DFT results

Crystal, Space group, System, expt., Theory, Remark, V/N [Å³/atom]
triclinic Bi3SbS4Br4, P1, (100) plane strained biaxially by +2.4%, -, r²SCAN+D3(BJ), -, 28.6
tetragonal Zn3AlRu6Ta2, I4mm, -, -, r2SCAN, -, 14.2
rhombohedral HgSnS2, R3m, -, -, optB88-vdW, -, 27.4
trigonal SbBP2, P3m1, -, -, PBEsol, -, 17.9
trigonal B2AsP, P3m1, 3:3 superlattice, -, PET-OMat-S (machine-learned potential), -, 12.9
orthorhombic Sn3Rh3Zr3Li2Na, Imm2, pressurized to 9 GPa, -, r²SCAN+rVV10+SOC, -, 16.0
AgVO3, Cm, -, AgVO3 (C2/c): volume = 14.08 Å³/atom (diffraction), PET-OMAD-S (machine-learned potential), -, 18.0
Sc2TiPd3, Cmmm, -, -, r2SCAN, -, 17.3
Cu2GaBS4, I-4, -, -, r2SCAN, -, 16.3
rhombohedral Ga2SeS, R3m, "ε_[1-100] = -0.5%, uniaxial", -, SevenNet-l3i5+D3(BJ) (machine-learned potential), -, 22.9
Al2AsSb, Pmn21, at 1.5 GPa, -, r2SCAN, -, 25.5
LaCo2SiAs, I4mm, -, -, HSE06, doubtful: the cell isn't fully relaxed, 16.6
trigonal Nb2C, P-3m1, -, -, optB88-vdW, -, 14.2
cubic GaVF3, Pm-3m, -, -, TPSSh, -, 14.0
orthorhombic TaHfNbC3, Imm2, -, -, LDA, -, 11.1
tetragonal SnSc2ZnN4, I-4, -, -, LDA, -, 13.5